Calculated properties

Within r2SCAN+rVV10, KLiSe [P4/nmm] is found to have a formation energy of -1.4 eV per atom.

MoPt [Pmma] was studied in revTPSS, where its formation energy equals -0.3 eV per atom.

Within r²SCAN, ordered Ba₀.₅Sr₀.₅O [Fd3̄m] is found to have a formation energy of -2.8 eV per atom.

pekovite (SrSi₂B₂O₈) was studied in r²SCAN, where its formation energy equals -3.0 eV per atom.

Within r2SCAN+rVV10, RbSbS₃ [P2₁] is found to have a formation energy of -0.7 eV per atom.

ordered PbSe₀.₂₅S₀.₇₅ [R3̄m] was studied in r²SCAN, where its formation energy equals -0.7 eV per atom.

SrAg₃Sb₂ [C2/m] was studied in r²SCAN, where its formation energy equals -0.4 eV per atom.

Within r²SCAN, Ta₂BC [Cmcm] is found to have a formation energy of -0.7 eV per atom.

Within r2SCAN+U+rVV10, Sr₄Cu₂O₇ [P2₁/c] is found to have a formation energy of -2.2 eV per atom.

When Co(NO3)2(H2O)2 (phase not stated) is measured, the formation enthalpy is -244.2 kcal/mol (298 K). Co(NO₃)₂·2H₂O [P2₁/c] was studied in r2SCAN+U, where its formation energy equals -0.8 eV per atom.

Cd₄BeTe₅ [I4̄] was studied in r2SCAN+rVV10, where its formation energy equals -0.5 eV per atom.

Within r²SCAN, Rb₂NaBiF₆ [Fm3̄m] is found to have a formation energy of -2.8 eV per atom.

BaSm₂CoO₅ [Immm] was studied in r2SCAN+U, where its formation energy equals -3.1 eV per atom.

Y2PbTe [I41/amd] was studied in r2SCAN+rVV10, where its formation energy equals -1.2 eV per atom.

Within r²SCAN, HfTaC₂ [R3̄m] is found to have a formation energy of -0.9 eV per atom.

Within r²SCAN, FeCo₅Ga₆ [Immm] is found to have a formation energy of -0.1 eV per atom.

Within r2SCAN+rVV10, Rb₂InGe₄As₇ [Cm] is found to have a formation energy of -0.3 eV per atom.

Within r²SCAN, MnCuGa [P63/mmc] is found to have a formation energy of -0.2 eV per atom.

Within r²SCAN, K5AgI4 [I4/m] is found to have a formation energy of -1.3 eV per atom.

Within r²SCAN, V2GaC [P63/mmc] is found to have a formation energy of -0.6 eV per atom.

KMgP [P6₃/mmc] was studied in r²SCAN, where its formation energy equals -0.7 eV per atom.

Hf3CoN [Cmcm] was studied in r²SCAN, where its formation energy equals -1.0 eV per atom.

CaBi₂O₆ [P3̄1m] was studied in r²SCAN, where its formation energy equals -1.5 eV per atom.

Within r2SCAN+rVV10, Cu₂AlBS₄ [I4̄] is found to have a formation energy of -0.7 eV per atom.

Within r²SCAN, Ca₅Al₂Si₃O₁₄ [P1] is found to have a formation energy of -3.3 eV per atom.

MgInAlTe₄ [I4̄] was studied in r2SCAN+rVV10, where its formation energy equals -0.6 eV per atom.

Cs₃SiF₇ [P4/mbm] was studied in r²SCAN, where its formation energy equals -3.3 eV per atom.

Experimentally, TaC (Fm-3m) has a formation enthalpy of -144.1 kJ/mol, or -0.7467 eV/atom (compiled thermochemical value). cubic TaC was studied in r²SCAN, where its formation energy equals -0.7 eV per atom.

Within r2SCAN+U+rVV10, CoAs2O6 [P-31m] is found to have a formation energy of -1.4 eV per atom.

CsPt₂S₃ [R3̄m] was studied in r²SCAN, where its formation energy equals -0.8 eV per atom.

Within r²SCAN, ZnMnCr₄S₈ [F4̄3m] is found to have a formation energy of -1.1 eV per atom.

Hf₂CSb [P6₃/mmc] was studied in r²SCAN, where its formation energy equals -0.8 eV per atom.